* zincblende GaN: r2SCAN K/G 1.75, vl 7.53 km/s, transverse acoustic velocity 4.29 km/s, average sound velocity 4.77 km/s, Debye temperature θD 632 K, glass limit of κ_lat 1.8 W/(m K) [measured: GaN (P63mc): longitudinal speed of sound 7.8 km/s (from the single-crystal elastic constants), transverse speed of sound 4.444 km/s (single crystal, average of measured single-crystal elastic constants), mean speed of sound 4.939 km/s (single crystal, average of measured single-crystal elastic constants), Debye temperature 600 K (298 K)]
* Ti₃Mn₂In in P4/mmm: r2SCAN (remark: metallic, and in good metals electrons carry most of the heat) K/G 2.06, vl 6.08 km/s, transverse acoustic velocity 3.30 km/s, average sound velocity 3.68 km/s, Debye temperature θD 445 K, glass limit of κ_lat 1.2 W/(m K)
* Hf4TiIn3 in P4/mmm: r2SCAN (remark: metallic, and in good metals electrons carry most of the heat) K/G 2.22, vl 3.97 km/s, transverse acoustic velocity 2.10 km/s, average sound velocity 2.35 km/s, Debye temperature θD 254 K, glass limit of κ_lat 0.60 W/(m K)
* Sc₄CNS₂ in P2/m: r2SCAN (remark: metallic, and in good metals electrons carry most of the heat) K/G 1.37, vl 8.53 km/s, transverse acoustic velocity 5.19 km/s, average sound velocity 5.73 km/s, Debye temperature θD 696 K, glass limit of κ_lat 1.8 W/(m K)
* Sr₂Ca₆RhAu in Fm3̄m: r2SCAN (remark: metallic, and in good metals electrons carry most of the heat) K/G 1.86, vl 3.77 km/s, transverse acoustic velocity 2.11 km/s, average sound velocity 2.35 km/s, Debye temperature θD 208 K, glass limit of κ_lat 0.39 W/(m K)
* Ga₂TeSeS in Cc: r2SCAN+rVV10 K/G 1.55, vl 3.57 km/s, transverse acoustic velocity 2.10 km/s, average sound velocity 2.33 km/s, Debye temperature θD 233 K, glass limit of κ_lat 0.49 W/(m K)
* Ag₂Zn₇Ga₂ in C2/m: r2SCAN (remark: metallic, and in good metals electrons carry most of the heat) K/G 5.06, vl 3.62 km/s, transverse acoustic velocity 1.43 km/s, average sound velocity 1.62 km/s, Debye temperature θD 192 K, glass limit of κ_lat 0.57 W/(m K)
* Mg2Au in P-62m: r2SCAN (remark: metallic, and in good metals electrons carry most of the heat) K/G 2.99, vl 3.74 km/s, transverse acoustic velocity 1.80 km/s, average sound velocity 2.02 km/s, Debye temperature θD 224 K, glass limit of κ_lat 0.56 W/(m K)
* C₁₁H₁₇NO₂ in P2₁: r2SCAN+rVV10 K/G 1.85, vl 4.62 km/s, transverse acoustic velocity 2.59 km/s, average sound velocity 2.89 km/s, Debye temperature θD 428 K, glass limit of κ_lat 1.4 W/(m K)
* CaNiPdSi₂ in I4̄m2: r2SCAN (remark: metallic, and in good metals electrons carry most of the heat) K/G 2.14, vl 5.91 km/s, transverse acoustic velocity 3.17 km/s, average sound velocity 3.54 km/s, Debye temperature θD 416 K, glass limit of κ_lat 1.1 W/(m K)
* CaNbO₄ in P1̄: r2SCAN K/G 2.53, vl 6.21 km/s, transverse acoustic velocity 3.16 km/s, average sound velocity 3.54 km/s, Debye temperature θD 436 K, glass limit of κ_lat 1.2 W/(m K)
* Ta₄BAs in P4/mcc: r2SCAN (remark: metallic, and in good metals electrons carry most of the heat) K/G 1.91, vl 5.15 km/s, transverse acoustic velocity 2.86 km/s, average sound velocity 3.18 km/s, Debye temperature θD 383 K, glass limit of κ_lat 0.99 W/(m K)
* Nb(AsF6)F4 in P-1: r2SCAN+rVV10 K/G 2.05, vl 2.59 km/s, transverse acoustic velocity 1.41 km/s, average sound velocity 1.57 km/s, Debye temperature θD 195 K, glass limit of κ_lat 0.52 W/(m K)
* NbGaSb in P4/nmm: r2SCAN (remark: metallic, and in good metals electrons carry most of the heat) K/G 1.48, vl 5.41 km/s, transverse acoustic velocity 3.22 km/s, average sound velocity 3.57 km/s, Debye temperature θD 396 K, glass limit of κ_lat 0.92 W/(m K)
* In3S4 in R-3m: r2SCAN+rVV10 (remark: metallic, and in good metals electrons carry most of the heat) K/G 2.07, vl 3.81 km/s, transverse acoustic velocity 2.06 km/s, average sound velocity 2.30 km/s, Debye temperature θD 244 K, glass limit of κ_lat 0.56 W/(m K)
* Mg₃Sn₇ in C2/m: r2SCAN (remark: metallic, and in good metals electrons carry most of the heat) K/G 9.60, vl 3.08 km/s, transverse acoustic velocity 0.93 km/s, average sound velocity 1.06 km/s, Debye temperature θD 108 K, glass limit of κ_lat 0.32 W/(m K)
* BaPdSn₂Ge in I4mm: r2SCAN (remark: metallic, and in good metals electrons carry most of the heat) K/G 1.96, vl 3.90 km/s, transverse acoustic velocity 2.15 km/s, average sound velocity 2.39 km/s, Debye temperature θD 243 K, glass limit of κ_lat 0.53 W/(m K)
* SrP₃ in C2/m: r2SCAN K/G 2.00, vl 5.03 km/s, transverse acoustic velocity 2.76 km/s, average sound velocity 3.08 km/s, Debye temperature θD 325 K, glass limit of κ_lat 0.74 W/(m K)
* Ti₆TaAl₅ in Cmmm: r2SCAN (remark: metallic, and in good metals electrons carry most of the heat) K/G 2.66, vl 6.11 km/s, transverse acoustic velocity 3.06 km/s, average sound velocity 3.43 km/s, Debye temperature θD 403 K, glass limit of κ_lat 1.1 W/(m K)
* Zr₃Ir₂CuZnAl₂ in Amm2: r2SCAN (remark: metallic, and in good metals electrons carry most of the heat) K/G 2.55, vl 5.13 km/s, transverse acoustic velocity 2.60 km/s, average sound velocity 2.92 km/s, Debye temperature θD 338 K, glass limit of κ_lat 0.87 W/(m K)
* Ta₂Si in Pnma: r2SCAN (remark: metallic, and in good metals electrons carry most of the heat) K/G 1.79, vl 5.38 km/s, transverse acoustic velocity 3.05 km/s, average sound velocity 3.39 km/s, Debye temperature θD 398 K, glass limit of κ_lat 1.0 W/(m K)
* RbCaFe₄As₄ in P4/mmm: r2SCAN (remark: metallic, and in good metals electrons carry most of the heat) K/G 1.99, vl 3.88 km/s, transverse acoustic velocity 2.13 km/s, average sound velocity 2.38 km/s, Debye temperature θD 258 K, glass limit of κ_lat 0.60 W/(m K)
* ordered SrIn₀.₅Ga₁.₅ in Cm: r2SCAN (remark: metallic, and in good metals electrons carry most of the heat) K/G 1.39, vl 3.99 km/s, transverse acoustic velocity 2.42 km/s, average sound velocity 2.68 km/s, Debye temperature θD 272 K, glass limit of κ_lat 0.57 W/(m K)
* BaSr₂SbN in P4/mmm: r2SCAN+rVV10 K/G 1.30, vl 4.40 km/s, transverse acoustic velocity 2.71 km/s, average sound velocity 2.99 km/s, Debye temperature θD 288 K, glass limit of κ_lat 0.57 W/(m K)
* Hf₂Zn₂In in Cmmm: r2SCAN (remark: metallic, and in good metals electrons carry most of the heat) K/G 1.65, vl 4.41 km/s, transverse acoustic velocity 2.55 km/s, average sound velocity 2.83 km/s, Debye temperature θD 320 K, glass limit of κ_lat 0.76 W/(m K)
* Chevrel-phase DyMo₆Se₈: r2SCAN (remark: metallic, and in good metals electrons carry most of the heat) K/G 2.04, vl 4.25 km/s, transverse acoustic velocity 2.31 km/s, average sound velocity 2.58 km/s, Debye temperature θD 280 K, glass limit of κ_lat 0.66 W/(m K)
* BaRh₂SnGe in I4mm: r2SCAN (remark: metallic, and in good metals electrons carry most of the heat) K/G 1.69, vl 3.82 km/s, transverse acoustic velocity 2.20 km/s, average sound velocity 2.44 km/s, Debye temperature θD 256 K, glass limit of κ_lat 0.57 W/(m K)
* Mg3ZnO4 in P4/mmm: r2SCAN K/G 1.47, vl 8.60 km/s, transverse acoustic velocity 5.14 km/s, average sound velocity 5.68 km/s, Debye temperature θD 802 K, glass limit of κ_lat 2.4 W/(m K)
* YMgPt₄Ga₂ in R3̄m: r2SCAN (remark: metallic, and in good metals electrons carry most of the heat) K/G 3.16, vl 3.96 km/s, transverse acoustic velocity 1.87 km/s, average sound velocity 2.10 km/s, Debye temperature θD 243 K, glass limit of κ_lat 0.65 W/(m K)
* Na₂PbO₂ in Pbcn: r2SCAN K/G 2.14, vl 3.15 km/s, transverse acoustic velocity 1.69 km/s, average sound velocity 1.89 km/s, Debye temperature θD 217 K, glass limit of κ_lat 0.54 W/(m K)
* Ca2LaYSe4 in P2/m: r2SCAN+rVV10 (remark: metallic, and in good metals electrons carry most of the heat) K/G 1.66, vl 4.85 km/s, transverse acoustic velocity 2.80 km/s, average sound velocity 3.11 km/s, Debye temperature θD 314 K, glass limit of κ_lat 0.67 W/(m K)
* C₂₀H₃₂CdN₄O₆S₂ in P1̄: r2SCAN+rVV10 K/G 2.22, vl 3.83 km/s, transverse acoustic velocity 2.03 km/s, average sound velocity 2.27 km/s, Debye temperature θD 329 K, glass limit of κ_lat 1.0 W/(m K)